Ru2PtNi (P2/m, monoclinic), P = 12 GPa by PBEsol => DOS within ~0.2 eV of E_F 1.459 states/eV per atom, average Fermi velocity 3.136 10⁵ m/s
Sr2TiRuO6 (P4/mbm), +2% biaxial strain in the (001) plane by PBE => mean atomic volume 13 A^3/atom
TiPtS4 (P2/m, monoclinic) by GW (G₀W₀@PBE) => computed E_g (direct) 1.038 eV
BaCaSn2O6 (P4/mmm, tetragonal) by MACE-MPA-0 (machine-learned potential) => second-order elastic constant C44 69.53 GPa, ν_H 0.262, polycrystalline longitudinal elastic wave velocity v_l 6.417 km s⁻¹, polycrystalline shear wave velocity 3.642 km s⁻¹, Debye characteristic temperature from elastic data 499.7 K
Na2GaAlO4 (P-3m1, trigonal) by PBEsol => softest optical mode frequency at q = 0 (negative if unstable) -152.0 cm⁻¹, mean high-frequency relative permittivity 3.794, directionally averaged long-wavelength refractive index 1.948
MnCoNi6 (P4/mmm, tetragonal) by PBE => DOS within ~0.2 eV of E_F 1.141 states/eV per atom, spin polarisation near the Fermi level -60.29 %, largest local magnetic moment (spin contribution) 3.143 μ_B
LiFeP (P4/nmm, tetragonal), +1.5% axial strain in the [001] direction by r2SCAN => mean ε_trans -0.242 %
VPtSi (F-43m, cubic) by PBEsol (remark: without LO-TO splitting) => highest optical phonon frequency at Γ 291 cm⁻¹
VW3 (Cmmm, orthorhombic) by PET-OMAD-S (machine-learned potential) => Voigt–Reuss–Hill shear modulus 104.0 GPa, polycrystalline Young's modulus (Hill) 275.9 GPa, ν_H 0.326, polycrystalline longitudinal elastic wave velocity v_l 4.927 km s⁻¹, polycrystalline shear wave velocity 2.504 km s⁻¹, Debye characteristic temperature from elastic data 338.2 K
antimony sulfide, free-standing 2D crystal, ε = +1.6% along the shortest lattice translation, zero transverse strain by PBE => ionization potential 5.9 eV
hexagonal lanthana by LAK => mean atomic volume 17 A^3/atom; vs measured: La2O3 (Ia-3): volume 18.62 Å³/atom (diffraction)
TaNb4C5 (C2/m) by rSCAN => DOS within ~0.2 eV of E_F 0.333 states/eV per atom
PdNiGe (P3m1, trigonal) by MACE-MPA-0 (machine-learned potential) (remark: without LO-TO splitting) => highest optical phonon frequency at Γ 256 cm⁻¹
Ru2Pd5Ge2Si2 (P3m1, trigonal), in the unit cell of Ru2Ni5Ge2Si2 by PBEsol => DOS within ~0.4 eV of E_F 0.381 states/eV per atom
ZrHf2O6 (C222) by PBEsol => softest optical mode frequency at q = 0 (negative if unstable) 27.91 cm⁻¹, mean high-frequency relative permittivity 2.739, directionally averaged long-wavelength refractive index 1.655
Ba2TiMnO6 (P4/mmm, tetragonal) by AM05 (remark: not the ground state) => N(E_F) 0.152 states/eV per atom, spin polarisation near the Fermi level 100 %, largest local magnetic moment (spin contribution) 2.698 μ_B
YIn3N4 (Pm-3m, cubic) by PET-OMAD-S (machine-learned potential) => mean atomic volume 13 A^3/atom
312 MAX phase Ti3C2Ge, +1.5% (0001) biaxial strain, out-of-plane dimension fixed by PBEsol => mean distance to the closest neighbouring atom 2.219 Å, d_min(C–first shell) 2.090 Å, longest C bond length in the first coordination shell 2.198 Å
NaLiCl2 (P4/mmm, tetragonal) by TPSS => Debye characteristic temperature from elastic data 352.4 K
PbSnO2 (P4mm, tetragonal) by rev-vdW-DF2 => lattice constant a 3.921 Å, c 4.937 Å, mass per unit volume 7.831 g cm⁻³, mean distance to the closest neighbouring atom 2.259 Å
MgHg4S5 (I-4), +3% uniaxial strain along [110] by r2SCAN (remark: doubtful) => computed E_g 0.5 eV
Rb2WCl6 (Fm-3m, cubic) by PBEsol => mean atomic volume 26 A^3/atom; vs measured: volume 27.42 Å³/atom (293 K, diffraction)
Hf2ZrGe2O10 (R3m) by PBEsol => hole effective mass (harmonic mean over directions) 1.548 m_e
SrBaHf2O6 (P4/mmm, tetragonal) by PBE (remark: doubtful: it includes the strain energy of another functional's geometry) => formation enthalpy -3.3 eV/atom